Formula & Space group & System & observed & Method & Remark & V/N [Å^3/atom] \\
\hline
ordered HgBe$_{2}$S$_{1.5}$Se$_{1.5}$ & P3m1, no. 156 & - & - & DFT-PBEsol & - & 18.9 \\
Sr$_{2}$GeO$_{4}$ & Ama2, no. 40 & - & - & DFT-PBEsol & - & 15.3 \\
VWRhPt & Pmmm, no. 47 & - & - & DFT-PBEsol & - & 14.1 \\
Nb2S & P4/nmm & +2% uniaxial strain along [110] & - & GFN1-xTB (tight binding) & doubtful: it relaxed to a cell whose proportions differ from the given one's by over 8% & 17.1 \\
Pd$_{4}$AgAl$_{5}$ & P4/mmm, no. 123 & - & - & PET-OMat-S (machine-learned potential) & - & 15.0 \\
TiReS$_{3}$Se & P3m1, no. 156 & - & - & r2SCAN+D3(BJ) & - & 18.8 \\
zircon-type BiVO$_{4}$ & - & under biaxial strain of +0.75% in the (001) plane & unstrained BiVO4 (I41/amd): volume 14.63 Å³/atom (diffraction) & vdW-DF-cx & - & 14.8 \\
Au$_{3}$AsTe$_{4}$ & I-42m, no. 121 & under biaxial strain of +1.5% in the (001) plane & - & DFT-r2SCAN & - & 30.8 \\
CdTiSeO$_{6}$ & P312, no. 149 & - & - & MACE-MPA-0 (machine-learned potential) & - & 12.0 \\
ZnSbSe$_{2}$S & P-1, no. 2 & - & - & HSE06+D3(BJ) & - & 23.0 \\
CaVO$_{2}$H & P4/mmm, no. 123 & - & - & r2SCAN+rVV10 & not the ground state; doubtful & 10.1 \\
Mo$_{2}$Rh & Cmme, no. 67 & - & - & HISS & - & 14.8 \\
Fe$_{2}$GaV & Fm-3m, no. 225 & under biaxial strain of -1.5% in the (001) plane & - & DFT-PBEsol & - & 11.0 \\
Au$_{4}$Pb$_{4}$BiSb$_{3}$ & P-43m, no. 215 & - & - & PET-OMAD-S (machine-learned potential) & - & 27.1 \\
Zr$_{2}$WTa$_{3}$ & R-3m, no. 166 & - & - & EAM (force field) & doubtful: it relaxed to a cell whose proportions differ from the given one's by over 8% & 19.8 \\
YScF$_{6}$ & Fm-3m, no. 225 & - & - & r2SCAN+D3(BJ)-ATM & - & 18.3 \\